r2SCAN predicts that PdMn3Ge4 (space group No. 146) has a calculated band gap of 0.00 eV.
HSE06 gives W3Te2Se4 (space group C2/m) a calculated band gap of 0.00 eV.
r2SCAN predicts that GaMoSc2C2 (space group No. 194) has a calculated band gap of 0.00 eV.
HSE06 predicts that AuCs5I4 (space group No. 12) has a calculated band gap of 3.96 eV.
r2SCAN predicts that GaB6 (space group R-3m) has a calculated band gap of 0.00 eV.
HSE06 predicts that Cs2K2MgIn2As4 (space group Pbcm) has a calculated band gap of 1.65 eV.
HSE06 gives InAl2As3 (space group Cmc21) a calculated band gap of 2.08 eV.
HSE06 gives cubic spinel Zn2SiO4 a calculated band gap of 4.58 eV. In experiments on Zn2SiO4 (willemite, R-3), the band gap is 5.4 eV.
DD-r²SCANH with spin-orbit coupling predicts that CsBaSrLaMg8Al8N16 (space group I-4) has a calculated band gap of 4.11 eV.
HSE06 predicts that Bi2TeO6 (space group No. 136) has a calculated band gap of 2.63 eV.
HSE06 predicts that Sr3TeS2 (space group No. 71) has a calculated band gap of 2.64 eV.
r2SCAN predicts that Sn2CsGe3 (space group No. 12) has a calculated band gap of 0.00 eV.
HSE06 predicts that FeSbSe (space group No. 14) has a calculated band gap of 1.18 eV.
HSE06 predicts that Al16Ga7In8AgO48 (space group No. 3) (non-spin-polarized) has a calculated band gap of 1.39 eV.
HSE06 gives Ca7TiN6 (space group Ibam) a calculated band gap of 2.19 eV.
HSE06 gives ScZn2CuS4 (space group No. 121) a calculated band gap of 2.88 eV.
HSE06 predicts that FeOCl-type TiOCl (space group Pmmn) has a calculated band gap of 2.30 eV. Experimentally, TiOCl (Pmmn) has a band gap of 2.0 eV (orthorhombic FeOCl type, optical spectroscopy).
HSE06 predicts that Zr3SiO8 (space group No. 121) has a calculated band gap of 5.66 eV.
HSE06 gives ordered Ge0.6875Si0.3125O2 (space group No. 65) a calculated band gap of 4.64 eV.
r²SCAN+U predicts that NaCaMg4Cr4Si5O20(AsO4) (space group I-4c2) has a calculated band gap of 3.54 eV.
r2SCAN predicts that Ti17Ir18Si (space group P4/mmm) has a calculated band gap of 0.00 eV.
r2SCAN predicts that FeMn2B2 (space group No. 127) has a calculated band gap of 0.00 eV.
r2SCAN predicts that BiHf2 (space group No. 12) has a calculated band gap of 0.00 eV.
HSE06+D3 gives 2H-SiC a calculated band gap of 3.13 eV. Measurements on it find a band gap of 3.2 eV (2H).
r²SCAN+U gives Ni2MgO4 (space group No. 51) a calculated band gap of 1.22 eV.
HSE06 with spin-orbit coupling gives HgBe2Te3 (space group Imm2) a calculated band gap of 1.68 eV.
HSE06 predicts that Tl4Sr5O7 (space group C2/m) has a calculated band gap of 2.82 eV.
HSE06 predicts that Bi2O3 (space group No. 199) has a calculated band gap of 3.17 eV. In experiments on Bi2O3 (phase not stated), the band gap is 2.8 eV (n-type electrode).
r²SCANh predicts that Hf2N2Po (space group P42/nmc) has a calculated band gap of 1.39 eV.
r2SCAN predicts that InZn2CuO4 (space group No. 164) has a calculated band gap of 0.69 eV.
HSE06 gives Ca7Zn8OsC16O48 (space group No. 148) a calculated band gap of 2.93 eV.
GW (G₀W₀@r²SCAN) predicts that ordered Mg0.75Hg0.25Te (space group No. 215) (start: r²SCAN) has a calculated band gap of 2.56 eV.